Calculated properties

Na2B8O13 (#14) / SCAN / theoretical band gap 6.15 eV
NaCl, single point on the r2SCAN geometry / G0W0 from r2SCAN / theoretical band gap 8.62 eV [measured: band gap 9.1 eV]
Cu2ZnSnS4 (#82) / PBE0 / theoretical band gap 2.10 eV
alpha-Zn3P2 (P42/nmc), on the r2SCAN structure / G0W0 from PBE / theoretical band gap 0.99 eV [measured: band gap 1.5 eV (300 K, direct)]
PbCu2O2 (C2/c) / PBE+D3 / theoretical band gap 0.51 eV [measured: band gap 1.7 eV (powder, optical measurement)]
ScSI (Pmmn) / revPBE (remark: it relaxed far from the starting structure) / theoretical band gap 1.88 eV
alpha-MoO3 (Pnma) / PBE0 (remark: it relaxed far from the starting structure) / theoretical band gap 4.27 eV [measured: band gap 3.0 eV (orthorhombic layered)]
Pb4Ga4GeS12 (P-421c), on the r2SCAN structure / DD-r2SCANH with spin-orbit coupling / theoretical band gap 3.13 eV [measured: band gap 2.35 eV (tetragonal, approximate)]
CsBi4Te6 (#12) / BLYP (remark: it relaxed far from the starting structure) / theoretical band gap 0.51 eV [measured: band gap 0.1 eV (powder, 295 K, infrared diffuse reflectance)]
HgIn2S4 (#227) / DFT (PBEsol) / theoretical band gap 0.46 eV [measured: band gap 2.0 eV (spinel)]
TlHgCl3 (#62) / r2SCAN0 / theoretical band gap 4.87 eV [measured: band gap 2.74 eV (single crystal, 292 K, optical absorption edge)]
BiTeCl (#186), at the r2SCAN+rVV10 geometry / evGW0 / theoretical band gap 2.17 eV [measured: band gap 0.77 eV (an absorption edge that doping may raise slightly, at 5 K, by infrared transmission, on thin flakes)]
CdCl2-type NiCl2 / DFT (r2SCAN) / theoretical band gap 2.36 eV [measured: band gap 4.7 eV]
KEuSiS4 (P21) / PBE0 / theoretical band gap 1.87 eV [measured: band gap 1.72 eV]
antifluorite Na2Te, at the r2SCAN+rVV10 geometry / HISS / theoretical band gap 3.26 eV
Bi2Mo3O12 (#14), single point on the r2SCAN geometry / PBE0 / theoretical band gap 4.40 eV [measured: band gap 2.88 eV]
GdCd4O(BO3)3 (#8), single point on the r2SCAN geometry / HISS / theoretical band gap 4.65 eV
LiGdF4 (I41/a) / HSE06+D3 / theoretical band gap 10.13 eV
orthorhombic YFeO3 (Pnma), on the r2SCAN+U structure / G0W0 from r2SCAN+U with spin-orbit coupling / theoretical band gap 3.81 eV [measured: band gap 2.58 eV (indirect, n-type)]
half-Heusler LiZnN, single point on the r2SCAN geometry / G0W0 from r2SCAN, plus r2SCAN's shift by spin-orbit coupling / theoretical band gap 1.99 eV [measured: band gap 1.91 eV (at an unstated temperature)]
KY(TeO3)2 (#62), single point on the r2SCAN geometry / G0W0 from r2SCAN, plus r2SCAN's shift by spin-orbit coupling / theoretical band gap 5.29 eV
cadmoselite (CdSe), at the r2SCAN+rVV10 geometry / G0W0 from r2SCAN / theoretical band gap 1.89 eV [measured: band gap 1.73 eV (wurtzite)]
hexagonal InGaO3 / HSE06+D3 / theoretical band gap 3.46 eV [measured: InGaO3 (β-Ga2O3 type, C2/m): band gap 3.3 eV (approximate)]
RbSn2Br5 (I4/mcm) / r2SCANh / theoretical band gap 3.17 eV [measured: optical gap 3.08 eV (powder, 295 K, diffuse reflectance)]
Na2IrO3 (C2/m) / r2SCAN0 / theoretical band gap 2.11 eV [measured: band gap 0.34 eV (monoclinic layered honeycomb, single crystal, 130 K, angle-integrated photoemission with in-situ potassium deposition)]
hexagonal Na3Sb (#194), at the r2SCAN+rVV10 geometry / an optimally tuned hybrid with spin-orbit coupling / theoretical band gap 1.29 eV [measured: band gap 1.1 eV (hexagonal, Na3As type, n-type)]
T′-phase Nd2CuO4, structure optimized with r2SCAN+U / hybrid DFT (HSE06) (remark: 4f levels left out) / theoretical band gap 2.38 eV
cryolite (Na3AlF6) / HSEsol / theoretical band gap 9.29 eV
Cu2ZnSnSe4 (I-42m) / hybrid DFT (HSE06) / theoretical band gap 0.69 eV [measured: Cu2ZnSnSe4 (I-4): band gap 1.0 eV (direct)]
1T-ZrS2 (P-3m1), on the r2SCAN+rVV10 structure / G0W0 from r2SCAN / theoretical band gap 2.01 eV [measured: band gap 1.68 eV (1T octahedral layered)]
rock-salt BaS (Fm-3m) / r2SCAN+D4 / theoretical band gap 2.57 eV [measured: band gap 3.88 eV]
antifluorite K2Se (Fm-3m) / DFT (r2SCAN) / theoretical band gap 2.54 eV